Computed values

According to DFT-r2SCAN, Sc substituting for Zn in chalcopyrite ZnSnAs2 (I-42d) (1 in 8) has a substitution energy of -0.45 eV.
At the DFT-HSE06 level, the (001) surface of BaNiSi (Cmce) (7.5 Å film) shows a calculated band gap of 0.00 eV.
According to HSE12s, Bi1 Si2 Ti5 (Fmmm, No. 69) has a density of electronic states g(E) within roughly 0.4 eV on either side of the Fermi level of 0.730 states/eV per atom.
At the DFT-r2SCAN level, the (110) surface of AuAgIn (I4mm) (9.0 Å film) shows a work function Φ of 4.31 eV.
At the r2SCAN+SOC level, a neutral H interstitial in O1 Ti12 Zr6 (R-3m, No. 166) (simulation box of 38 atoms) shows a density of electronic states g(E) within roughly 0.4 eV on either side of the Fermi level of 1.057 states/eV per atom.
At the r2SCAN+rVV10 level, Ba5Nb4O15 (P-3m1) shows a calculated band gap of 3.19 eV. Experiment gives Ba5Nb4O15 (P-3m1) a band gap of 3.59 eV (powder, UV-vis diffuse reflectance).
At the MACE-MPA-0 (machine-learned potential) level, the neutral P vacancy (next to 3 Mo and 3 Ta) in Mo1 P4 Ta2 W1 (P-6m2, No. 187) (32-atom supercell, referenced to the pure elements) shows a defect formation energy of 2.91 eV.
According to DFT-r2SCAN, the neutral Zn vacancy (site 1 of 3) in Au4 Y2 Zn5 (Fmmm, No. 69) (simulation box of 33 atoms) has a density of electronic states g(E) within roughly 0.4 eV on either side of the Fermi level of 0.357 states/eV per atom.
At the r2SCAN+SOC level, Ag3 Au2 Y3 (P-62m, No. 189) (remark: doubtful: it includes the strain energy of another functional's geometry) shows a formation energy per atom of -0.61 eV/atom.
According to vdW-DF-C09, the (100) surface of CaHfIr (P4/nmm) (4.5 Å film) (remark: doubtful: it includes the strain energy of another functional's geometry) has a specific surface energy of 1.44 J/m2.
At the DFT-HSE06 level, Ac1 Bi1 Cs1 K1 Te4 (P2/m, No. 10) shows a formation energy per atom of -1.17 eV/atom.
At the DFT-r2SCAN level, Pb substituting for Ge in Zr4Co7Ge6 (Im-3m) (1 in 12) shows a substitution energy of 2.20 eV.
According to optPBE-vdW, Mg2GaPN4 (Pmn21) (remark: doubtful: it includes the strain energy of another functional's geometry) has a formation energy per atom of -0.91 eV/atom.
At the MVS level, Cu2 S1 Se1 Sr2 Te4 Y2 (Amm2, No. 38) shows a calculated band gap of 1.11 eV.
At the DFT-r2SCAN level, LaAlPbGe (P3m1) shows a density of electronic states g(E) within roughly 0.4 eV on either side of the Fermi level of 0.456 states/eV per atom, a highest phonon frequency at q = 0 for the cell used in the calculation of 290.4 cm^-1 and an enthalpy of mixing ΔH_mix from the P-3m1 end members LaAlGe2 and LaAlPb2 of 53.94 meV atom⁻¹.
According to optB88-vdW, the neutral Ge vacancy (site 8 of 15) in ordered Ge0.9375Si0.0625 (P1, No. 1) (Ge-rich limit, 32-atom supercell) (remark: doubtful: it includes the strain energy of another functional's geometry) has a defect formation energy of 1.63 eV.
At the LAK level, Fe1 Mg3 O4 (Pm-3m, No. 221) shows a magnetic moment of 0.50 μB/atom.
At the r2SCAN+D3(BJ) level, a (1 1 0)-oriented surface of ordered InP0.5Sb0.5 (I-42d, No. 122) (film thickness 4.4 Å) shows an electron affinity of 3.53 eV.
According to DFT-HSE06, a neutral Ca antisite on the Sn site in Au1 Ca1 La1 Sn1 (F-43m, No. 216) (simulation box of 32 atoms) has a calculated gap between the highest occupied and lowest unoccupied levels of 0.000 eV.
According to DFT-r2SCAN, a Ge dopant on a Si site in Ir3 Si1 (I4/mcm, No. 140) (12.5% Ge-doped) has an a of 5.249 angstrom, a c-axis length of 8.005 angstrom, a ⟨d_NN⟩ (dopant site, 8-fold coordination) of 2.557 angstrom and a per-atom volume change ΔV/V_0 of 0.521 %.
According to PET-MAD-S 1.6 (machine-learned potential), Ga1 In1 S4 Sr1 (I222, No. 23) has a cell volume per atom of 25.0 Å³/atom.
According to DFT-PBEsol, Bi1 Nb1 O4 (C2/c, No. 15) has a cell volume per atom of 13.0 Å³/atom. In experiments on Bi1 Nb1 O4 (P-1), the volume is 13.55 Å³/atom (diffraction).
At the r2SCAN+D3(BJ) level, a Ti dopant on a Sc site in a sheet of Sc1 Se2 (1/12 substitution) shows a VBM depth below vacuum of 5.73 eV.
At the DFT-HSE06 level, a neutral Cd vacancy (site 6 of 8) in Cd8SSe7 (P3m1) (48-atom cell, from the pure elements) (remark: doubtful: it includes the strain energy of another functional's geometry) shows a defect formation energy of 4.51 eV.